## Ba2YGaTe5 (space group Cmc2_1, #36), r2SCAN+rVV10 optimized structure
evGW0 results
theoretical band gap: 1.6 eV
measured: band gap 1.08 eV (powder, diffuse reflectance)